[M05-2X] orthorhombic SnBa₂SeS₆ (Pmn2₁): computed band-gap energy = 3.81 eV
[OFR2] monoclinic TiHfSSe₃ (Pm), under +1.5% shear between [010] and [100]: density of states within about 0.2 eV of the Fermi energy = 0.080 states/eV per atom
[DFT (LDA)] PuIn3 (P4/mmm), +2.4% biaxial strain in the (001) plane (remark: not the ground state): magnetization M = 0.00 Bohr magnetons per atom
[PET-OMat-S (machine-learned potential)] hexagonal LuKO₂ (P6₃/mmc), under 10 GPa: bulk modulus B_0 = 127 GPa
[PET-OMat-S (machine-learned potential)] trigonal InCu₃AuAg (P3̄m1), 0% unlike-species pairs, P3̄m1 ordering: formation enthalpy = 0.02 eV per atom
[MACE-MPA-0 (machine-learned potential)] ScHfIrCo (F-43m), +2% biaxial strain in the (110) plane: ΔE vs. the undeformed cell = 9.331 meV atom⁻¹, half-trace of the in-plane stress tensor (compression negative) = 4.379 GPa
[SevenNet-l3i5 (machine-learned potential)] K3SiH7 (P4/mbm) (remark: without LO-TO splitting): highest Γ-point phonon frequency = 1702 cm⁻¹
[DFT-HSE06] rhombohedral PbNiH₆ (R3̄m): formation enthalpy = 0.20 eV per atom
[r2SCAN+D3(BJ)] monoclinic Se₂S (P2₁), under 8 GPa: mean atomic volume = 20.2 Å^3/atom
[AM05] tetragonal MgTl₂H₄ (I4/mmm): lowest zone-center optical phonon frequency (negative if imaginary) = -71.87 cm⁻¹
[revPBE0] orthorhombic AlGa₂BiN₄ (Fmm2) (remark: doubtful: it includes the strain energy of another functional's geometry): energy relative to the ordered I4̄ structure = -7.402 meV atom⁻¹
[SevenNet-l3i5 (machine-learned potential)] tetragonal TiZrHf₆N₂ (P4/mmm): formation enthalpy = -0.72 eV per atom
[rev-vdW-DF2] orthorhombic SnO (Cmce): mean atomic volume = 18.0 Å^3/atom [expt.: SnO (P4/nmm): volume = 18.13 Å³/atom (296 K, diffraction)]
[HSE06+BSE] YAB (YAl3B4O12) (R32): binding energy of the first direct exciton = 1.370 eV, lowest dipole-allowed exciton energy = 6.410 eV, BSE refractive index at 589 nm = 1.819 [expt.: refractive index = 1.7553 (at 1064 nm, in the basal plane)]
[DFT-r2SCAN] GaBr2I (C2/m), on the lattice of ScBr2I: harmonic average of the effective mass of holes over crystal directions = 1.317 m_0
[HSE12s] tetragonal PtIrFe₆Ti₈ (I4/mmm), (110) in-plane biaxial strain of -1%: computed band-gap energy = 0.00 eV